1. Al4 Ir1 Si2 Sr1 (P4/mmm, tetragonal), constrained to the CaIrAl₄Si₂ lattice: DFT-r2SCAN resistivity at 300 K 27.0 μΩ cm
2. CsCl-type PdAl, under biaxial strain of +1.2% in the (001) plane: DFT (LDA) (remark: doubtful: the k-mesh, or the interpolation on it, may be too coarse; without LO-TO splitting) highest zone-center phonon frequency 241 cm⁻¹
3. In2Ga2PAs3 (P3m1), +2.4% uniaxial strain along [0001]: r²SCAN+rVV10+SOC energy relative to the unstrained cell 5.729 meV/atom, uniaxial stress, positive in tension 3.034 GPa
4. Bi1 Br3 Sr3 (Pm3̄m, cubic): DFT-PBEsol theoretical band gap 1.36 eV
5. C6 Si5 Sn1 (P3m1, trigonal), under biaxial strain of -0.8% in the (0001) plane: DFT-r2SCAN energy relative to the unstrained cell 2.546 meV/atom, mean in-plane stress, positive in tension -4.483 GPa
6. C3 V1 Zr2 (I4/mmm, tetragonal): DFT-PBEsol resistivity times mean free path, ρλ (in the basal plane) 12.99 10⁻¹⁶ Ω m², resistivity times mean free path, ρλ (along c) 11.31 10⁻¹⁶ Ω m², Poisson's ratio (Hill average) 0.212, longitudinal speed of sound in a polycrystal 8.631 km/s, transverse speed of sound in a polycrystal 5.220 km/s, elastic Debye temperature 761.1 K
7. Ca1 Ga1 Ge1 Pt2 (I4mm, tetragonal): PET-OMat-S (machine-learned potential) volume 19.0 Å³ per atom
8. Ga2 Mg1 N4 Si1 (I4̄2m, tetragonal), 9 GPa: DFT-PBEsol (remark: without LO-TO splitting) highest zone-center phonon frequency 837 cm⁻¹
9. Ir5 Pt3 (P4/mmm, tetragonal), 5 GPa: DFT-PBEsol lowest optical phonon at the zone centre (negative if imaginary) 53.56 cm⁻¹
10. C4 Hf1 Si3 (P4̄m2, tetragonal): GFN1-xTB (tight binding) mean electron effective mass 0.78 electron masses
11. In7 Sn2 (P3̄1m, trigonal): PET-OMAD-S (machine-learned potential) volume 25.8 Å³ per atom
12. LiNi2P2 (I4/mmm): DFT (LDA) volume 12.3 Å³ per atom [measured: volume = 13.04 Å³/atom (diffraction)]